Calculated properties

## Be2Ge2BiSb3 (C2)
r2SCAN meta-GGA results
density: 5.882 g/cm³
mean distance to the nearest neighbour: 2.507 Å
lattice constant a: 13.29 Å
lattice constant b: 5.905 Å
lattice constant c: 5.926 Å
β of the conventional cell: 116.4 °

## NiCu2I4 (I-42m)
GGA-PBEsol results
density of states within about 0.4 eV of the Fermi level: 0.740 states/eV per atom
highest zone-centre vibration of the computed cell: 197.3 cm⁻¹
largest spin moment on one atom: 0.894 μB

## MoFeCoPb (F-43m)
GGA-PBEsol results
elastic Debye temperature: 275.2 K

## Ba2ScSbO6 (Fm-3m)
r2SCAN meta-GGA results
calculated smallest direct gap: 4.157 eV
experiment: band gap = 4.2 eV (powder, diffuse reflectance)